First-principles data

We ran SevenNet-l3i5 (machine-learned potential) on monoclinic NiPdPt4Ge3 [Pm] (remark: doubtful: the cell and its end members may not have kept one structure) and found that its ΔH_mix relative to Pd2Pt4Ge3 (Amm2) and Ni2Pt4Ge3 (Amm2) is -2.947 meV atom⁻¹.

We ran r²SCAN on rock-salt HfC (remark: doubtful: it includes the strain energy of another functional's geometry) and found that its enthalpy of formation is -1.18 eV/atom. In the lab, it shows a formation enthalpy of -230.3 kJ/mol (B1, 298 K).

When Mg3SSe2 [P-3m1] is calculated with LDA, the calculated largest spacing between adjacent energy levels near the Fermi level is 1.740 eV and the calculated ε(lowest unoccupied) − ε(highest occupied) is 1.740 eV.

When tetragonal ZrO2 is calculated with MACE-MPA-0 (machine-learned potential), the volume is 11.8 Å3/atom. Experiment gives it a volume of 11.13 Å³/atom (diffraction).